## ordered Ge0.125Si0.875 (P-43m), -1.5% biaxial strain in the (001) plane
Tersoff (force field) results
remark: without LO-TO splitting
highest zone-center phonon: 540 cm⁻¹

## CdSnPSb (R3m)
PBEsol results
remark: without LO-TO splitting
highest zone-center phonon: 310 cm⁻¹

## B2PN (P-4m2), -2.4% biaxial strain in the (001) plane
PBE results
remark: without LO-TO splitting
highest zone-center phonon: 923 cm⁻¹

## Na4HgAs2 (R-3m), on the lattice of Na4HgP2
r2SCAN results
remark: without LO-TO splitting
highest zone-center phonon: 250 cm⁻¹

## ZrNi2 (Fd-3m)
PET-OMat-S (machine-learned potential) results
remark: without LO-TO splitting
highest zone-center phonon: 329 cm⁻¹

## CuSnO2, sheet, +0.75% biaxial strain in its plane
PBEsol results
remark: without LO-TO splitting
highest zone-center phonon: 555 cm⁻¹

## SrLa2Hf3O9 (P-3m1)
SevenNet-0 (machine-learned potential) results
remark: without LO-TO splitting
highest zone-center phonon: 657 cm⁻¹

## CaMg2As2 (P-3m1), +0.8% biaxial strain in the (0001) plane
PET-OMat-S+D3(BJ) (machine-learned potential) results
remark: without LO-TO splitting
highest zone-center phonon: 278 cm⁻¹

## Pb4Ga (I4/mmm)
PBE results
remark: without LO-TO splitting
highest zone-center phonon: 63 cm⁻¹

## Ti2HgN2 (P4mm)
MACE-MPA-0 (machine-learned potential) results
remark: without LO-TO splitting
highest zone-center phonon: 520 cm⁻¹

## LiCuAl2 (Fm-3m)
WC results
remark: without LO-TO splitting
highest zone-center phonon: 427 cm⁻¹

## ordered Hg0.5Zn0.5S0.5Te0.5 (P3m1)
revPBE results
remark: without LO-TO splitting
highest zone-center phonon: 296 cm⁻¹

## NiAs-type NiBi (P63/mmc), +2% uniaxial strain along [0001], other dimensions held
LDA results
remark: without LO-TO splitting
highest zone-center phonon: 204 cm⁻¹

## LiBTe2 (R3m)
MACE-MPA-0 (machine-learned potential) results
remark: without LO-TO splitting
highest zone-center phonon: 545 cm⁻¹

## NaCuH2Se2 (C2)
PBEsol results
remark: without LO-TO splitting
highest zone-center phonon: 2103 cm⁻¹

## ordered In0.5Ga0.5S (P-3m1)
PET-OMAD-S+D3(BJ) (machine-learned potential) results
remark: without LO-TO splitting
highest zone-center phonon: 333 cm⁻¹

## FePtCoNi (Pmmm)
SevenNet-0 (machine-learned potential) results
remark: without LO-TO splitting
highest zone-center phonon: 196 cm⁻¹

## Cd3Al2SnO8 (Cm)
MACE-MPA-0 (machine-learned potential) results
remark: without LO-TO splitting
highest zone-center phonon: 649 cm⁻¹

## MoNi (P4/mmm), +1.6% biaxial strain in the (001) plane, other dimensions held
PBEsol results
remark: without LO-TO splitting
highest zone-center phonon: 223 cm⁻¹

## rock salt scandium nitride
LDA+SOC results
remark: without LO-TO splitting
highest zone-center phonon: 316 cm⁻¹
measured: ScN (Fm-3m): highest zone-centre phonon 340.7 cm⁻¹ (film, spectroscopic ellipsometry)

## MoTe2 (molybdenum ditelluride), nanosheet, +1% biaxial strain in its plane
rev-vdW-DF2 results
remark: without LO-TO splitting
highest zone-center phonon: 286 cm⁻¹

## B2 nickel monoaluminide, -0.8% biaxial strain in the (111) plane
EAM (force field) results
remark: without LO-TO splitting
highest zone-center phonon: 335 cm⁻¹

## In3GaAs4 (P-43m)
revPBE+D3 results
remark: doubtful; without LO-TO splitting
highest zone-center phonon: 225 cm⁻¹

## ZrPtS4 (P2/m), +3% uniaxial strain along [001]
PBE+D3(BJ) results
remark: without LO-TO splitting
highest zone-center phonon: 334 cm⁻¹